DFT results

r2SCAN meta-GGA gives a (100) slab of CoZr2Sc (roughly 9 angstroms thick, using the ordered phase's crystallographic axes, outermost cobalt atoms replaced by iron) a magnetic moment of 0.25 μB/atom.
DFT (PBEsol) gives a phosphorus dopant on a sulfur site (P(S)) (next to 1 Ag, 1 In and 2 Sb) in InAgSbS4 (Imma) (on 1 of 16 sublattice sites) a density of states within about 0.4 eV of the Fermi level of 0.284 states/eV per atom.
PET-OMat-S (machine-learned potential) gives Fe2Zr4As3 (Amm2) a bulk modulus of 137 GPa.
OFR2 predicts that Bi2RhCa (P4/nmm) has a density of states within about 0.2 eV of the Fermi level of 0.704 states/eV per atom.
MS-PBEl gives neutral antisite platinum on the indium sublattice (Pt(In)) (site 2 of 2) in In3PtTi12 (P4/mmm) (supercell of 32 atoms) a density of states within about 0.4 eV of the Fermi level of 1.323 states/eV per atom.
r2SCAN meta-GGA predicts that a neutral O interstitial in PdAu3 (Pmm2) (32-atom cell) has a largest shift of a host atom of 0.280 Å.
r2SCAN meta-GGA predicts that AlGaSrS4 (P4/nbm) has a formation energy of -1.54 eV/atom.
HSE12s predicts that the neutral carbon interstitial (C(i)) in Zr2N (P-3m1) (supercell of 27 atoms) has a density of states within about 0.4 eV of the Fermi level of 0.519 states/eV per atom.
r2SCAN meta-GGA gives the (11-20) facet of Ag3Te (P63/mmc) (9.2 Å thick layer) a mean distance to the nearest neighbour of 2.832 Å, a distance between the film's outermost nuclei of 8.485 Å and a shortest distance between two atoms of 2.763 Å.
HSE06 hybrid DFT predicts that a niobium dopant on a titanium site (Nb(Ti)) (site 1 of 3) in Ti5Li4O12 (C2/c) (on 1 of 10 sublattice sites) has a calculated gap between filled and empty levels of 0.000 eV.
HISS predicts that Sr7Ba2 (P-3m1) has a density of states within about 0.2 eV of the Fermi level of 1.349 states/eV per atom.
DFT (PBEsol) predicts that the (100) facet of Pt2MgCa2 (Immm) (4.3 Å thick layer) has a work function of 3.28 eV.
PBEsol+DMFT gives a sulfur dopant on a gallium site (S(Ga)) (3-fold site) in Ga3Fe (P42/mnm) (on 1 of 24 sublattice sites) a largest lasting moment of a d shell in the paramagnet of 0.188 μB and a largest instantaneous moment of a d shell of 1.684 μB.
SevenNet-l3i5 (machine-learned potential) predicts that AlLuMgO4 (R3m) has a formation energy of -3.15 eV/atom.
r2SCAN meta-GGA gives Sn5Cu6Au (P-6m2) a lattice constant a of 4.092 Å and a lattice constant c of 15.05 Å.
DFT-LDA predicts that a hafnium dopant on an yttrium site (Hf(Y)) (next to 6 S) in Y3SeS2 (P-3m1) (on 1 of 12 sublattice sites) has a substitution energy of 1.96 eV.
DFT (PBEsol) predicts that a (110) slab of MnW2Ti (with a thickness of about 9 Å) has a lattice constant a of 4.320 Å, a lattice constant b of 6.109 Å, a mean distance to the nearest neighbour of 2.565 Å and a height between the outermost atoms of 6.597 Å.
In experiments on PbI2 (R-3m), the band gap is 2.8 eV (film, 2 layers, scanning tunnelling spectroscopy). HISS gives an isolated sheet of 14H polytype of PbI2 (1 layer thick) a calculated smallest direct gap of 3.874 eV.
HSE06 hybrid DFT gives a chlorine dopant on an oxygen site (Cl(O)) (site 2 of 2) in Cu2ScYO4 (P-3m1) (on 1 of 16 sublattice sites) a calculated widest gap near the Fermi level of 1.442 eV, a calculated gap between filled and empty levels of 1.227 eV, a net spin moment of the cell of 1 μB and a largest spin moment on one atom of 0.168 μB.
r2SCAN meta-GGA predicts that a zinc dopant on an aluminum site (Zn(Al)) in Al4Pt4Sr3 (I-42m) (on 1 of 12 sublattice sites) has a substitution energy of 0.67 eV.
r2SCAN meta-GGA gives Pb substituting for Mo (site 2 of 2) in Zn3Mo2O9 (P21/m) (1 in 4) a substitution energy of 9.42 eV.
r2SCAN+SOC predicts that Al2Ta4CN (P-3m1) (remark: doubtful: it includes the strain energy of another functional's geometry) has a formation energy of -0.68 eV/atom.
DFT (PBEsol) predicts that MoY6O12 (R-3) has a bulk modulus of 154 GPa.
r2SCAN meta-GGA gives the (100) facet of NiHfSi3 (Cmmm) (5.8 Å thick layer) a surface energy of 1.57 J/m2.
HSE06 hybrid DFT gives MgBa2H6 (Fm-3m) a calculated smallest direct gap of 3.361 eV.
GFN1-xTB (tight binding) gives Al substituting for Si (site 4 of 5) in GeSi5C6 (Cm) (4% Al) a density of states within about 0.4 eV of the Fermi level of 0.072 states/eV per atom.
DFT (PBEsol) gives Ca2AuBi (Fm-3m) a formation energy of -0.84 eV/atom.
DFT (PBEsol) predicts that a phosphorus dopant on a selenium site (P(Se)) in stannite SnCdCu2Se4 (on 1 of 16 sublattice sites) has a substitution energy of 0.84 eV.
DFT (PBEsol) predicts that the (10-10) surface of Ti3Co2Cu3 (P-62m) (16.8 Å film) has a surface energy of 2.70 J/m2.
r2SCAN+rVV10 predicts that PbNiF6 (R-3) has a magnetic moment of 0.25 μB/atom.
PBEsol+DMFT predicts that the neutral hydrogen interstitial (H(i)) in NbAlBa2O6 (P4/mmm) (supercell of 30 atoms) has a largest lasting moment of a d shell in the paramagnet of 0.119 μB and a largest instantaneous moment of a d shell of 1.410 μB.
DFT (PBEsol) gives ZnRh5W4 (P4/mmm) a density of states within about 0.2 eV of the Fermi level of 0.467 states/eV per atom, a shear modulus (Hill average) of 149.2 GPa, a Young's modulus (Hill average) of 381.6 GPa, an elastic constant C11 of 569.0 GPa, an elastic constant C12 of 121.3 GPa and an elastic constant C13 of 197.8 GPa.